First-principles data

monoclinic Cu2SiS3 (Cc), +3.6% shear strain between [100] and [010] by DD-RSH-CAM → calculated lowest direct bandgap 3.011 eV; vs experiment: unstrained Cu2SiS3 (Cc): band gap 2.56 eV (powder)
niobium pentoxide (Nb2O5) (P-1, no. 2), P = 12 GPa by DD-RSH-CAM → calculated lowest direct bandgap 4.312 eV; vs experiment: Nb2O5 (orthorhombic, Pbam) at ambient pressure: band gap 3.5 eV
K2TeO2F4 (I4/m, no. 87) by PBEsol → calculated lowest direct bandgap 3.458 eV
SiBiSe3 (R-3, no. 148) by GW (G0W0@HSE06) → calculated lowest direct bandgap 1.733 eV
mercuric chloride (HgCl2) (Pnma, no. 62), +3% equibiaxial strain in (100) by evGW0@r2SCAN → calculated lowest direct bandgap 6.016 eV; vs experiment: unstrained HgCl2 (Pnma): optical gap 4.45 eV (300 K, optical absorption edge)
C6H16B2Cl4N2 (P-1, no. 2), +4.5% equibiaxial strain in (001) by HSE06+D3 → calculated lowest direct bandgap 7.409 eV
HfOSe (P4/nmm, no. 129), (110) plane strained biaxially by -2.25%, remaining dimensions unchanged by DD-r2SCANH → calculated lowest direct bandgap 1.482 eV
BaCa3O4 (Cmmm, no. 65), P = 6 GPa by LDA → calculated lowest direct bandgap 2.349 eV
Cd7BeS7Se (R3m, no. 160) by HSE06 → calculated lowest direct bandgap 2.180 eV
GaAl4P2As3 (I-4m2, no. 119) by DSH → calculated lowest direct bandgap 2.494 eV
NaHCl2 (Pnnm, no. 58), +4.5% uniaxial strain parallel to [010] by evGW0@r2SCAN → calculated lowest direct bandgap 8.866 eV
Tl2ZnS2 (Ibam, no. 72) by HSE06 → calculated lowest direct bandgap 1.897 eV